Simulation summary

## Ba7Bi3O2 (I4/mmm)
SevenNet-l3i5 (machine-learned potential) results
remark: without LO-TO splitting
highest-frequency Γ mode without LO–TO splitting: 206 cm-1

## hcp Cd (P63/mmc), at 1.5 GPa
optB88-vdW results
remark: doubtful
Fermi-surface average of v_F: 11.72 10⁵ m/s

## SrAg2S2 (I4/mmm)
optB88-vdW results
electron effective mass m*: 0.14 m₀

## MoMnTe4 (P-3m1)
MGGAC results
total magnetic moment per atom: 0.55 μ_B/atom

## ThCuPO (P4/nmm), +2% biaxial strain parallel to (110), zero out-of-plane strain
DFT-PBEsol results
density of states N(E) averaged over approximately E_F ± 0.2 eV: 0.055 states/eV per atom
E_strained − E_unstrained: 12.00 meV per atom
mean in-plane normal stress in the tension-positive convention: 6.191 GPa

## WNi2Si3 (Pmc21), -1.5% biaxial strain in the (100) plane
DFT-r2SCAN results
a-axis lattice constant: 3.476 angstrom
b: 8.512 angstrom
cell parameter along the c axis: 5.105 angstrom
volumetric mass density: 8.476 g/cm3
average distance from each atom to its closest neighbor: 2.291 angstrom
shortest W–neighbor distance in the first coordination shell: 2.503 angstrom

## Zr5Al2C2N (R-3m)
PET-OMat-S (machine-learned potential) results
C44: 94.30 GPa
Voigt-Reuss-Hill Poisson ratio ν_VRH: 0.221
longitudinal sound velocity v_l (polycrystalline): 6.776 km/s
v_t (polycrystal): 4.057 km/s
Debye temperature from elastic constants: 527.6 K

## 1T-PtS2 (P-3m1)
r2SCAN+D3(BJ)-ATM results
computed smallest direct gap: 1.126 eV

## GaAlBSb3 (Cm), P1 order with 57% unlike pairs
DFT-PBEsol results
computed bandgap energy: 0.20 eV

## VTe2 (P63mc), under 2 GPa
rev-vdW-DF2 results
volume per atom: 23.7 Å³ per atom
lab value: VTe2 (C2/m) at ambient pressure: volume = 24.47 Å³/atom (diffraction)

## Zn6MnO8 (Fm-3m)
DFT-PBEsol results
reciprocal of the direction-averaged inverse hole effective mass: 0.901 m₀
largest atomic spin magnetic moment: 2.470 μ_B

## Hg3ZnS3Te (Pm)
DFT-HSE06 results
strong-absorption onset (α = 10 μm⁻¹): 2.642 eV
R at 589 nm: 22.34 %
refractive index at a wavelength of 589 nm: 2.755
extinction coefficient at 589 nm: 0.298
refractive index at a wavelength of 193 nm: 2.294
extinction coefficient at 193 nm: 1.122

## K2PdSe2 (Cmc21)
DFT (LDA) results
computed smallest direct gap: 1.167 eV

## Ca2CuGa3Al4 (P-4m2)
PET-OMat-S (machine-learned potential) results
C44: 22.23 GPa
Voigt-Reuss-Hill Poisson ratio ν_VRH: 0.298
longitudinal sound velocity v_l (polycrystalline): 4.992 km/s
v_t (polycrystal): 2.677 km/s
Debye temperature from elastic constants: 329.6 K

## Co3AgAl4 (P3m1)
DFT-PBEsol results
density of states N(E) averaged over approximately E_F ± 0.2 eV: 0.846 states/eV per atom
spin polarisation near the Fermi level: -42.31 %
largest atomic spin magnetic moment: 1.392 μ_B

## chalcopyrite MgGeAs2
DFT-r2SCAN results
volume per atom: 24.7 Å³ per atom

## LiHfRhPb (F-43m)
optB88-vdW results
G_H: 47.72 GPa
VRH-averaged elastic modulus E: 125.7 GPa
C11: 156.8 GPa
C12: 92.81 GPa
C44: 62.42 GPa

## Be2Zn3S5 (R3m)
DFT-r2SCAN results
electron effective mass m*: 0.42 m₀

## C20H8S2 (P21/c), under 1.5 GPa
r2SCAN+D3(BJ) results
volume per atom: 9.7 Å³ per atom
lab value: C20H8S2 (P21/c) at ambient pressure: volume = 10.75 Å³/atom (173 K, diffraction)

## rutile TaO2 (P42/mnm), +2.25% uniaxial strain along [100]
DFT-r2SCAN results
cell parameter along the c axis: 2.844 angstrom
volumetric mass density: 9.985 g/cm3
average distance from each atom to its closest neighbor: 2.008 angstrom
shortest O–neighbor distance in the first coordination shell: 2.008 angstrom
distance from O to its farthest first-shell neighbor: 2.084 angstrom
average transverse strain: -0.926 %
lab value: unstrained TaO2 (tetragonal, P42/mnm): a = 4.709, c = 3.065 Å, density = 10 g/cm³ (298 K)

## ordered SrPt2Ga1.5Al0.5 (P-4m2), uniaxial strain ε = +2% along [001]
PET-MAD-S 1.6 (machine-learned potential) results
E_strained − E_unstrained: 0.702 meV per atom
longitudinal stress in uniaxial tension (+) or compression (−): 0.559 GPa

## InGa3P2Sb2 (Cc)
DFT-r2SCAN results
volumetric mass density: 5.066 g/cm3
average distance from each atom to its closest neighbor: 2.478 angstrom
a-axis lattice constant: 14.43 angstrom
b: 8.363 angstrom
cell parameter along the c axis: 8.358 angstrom
angle β between the conventional lattice vectors a and c: 125.1 °

## Ga3AlNSb3 (R3m)
DFT-PBEsol results
volume per atom: 24.2 Å³ per atom

## HfRh3B (Pm-3m)
B3LYP results
computed bandgap energy: 0.00 eV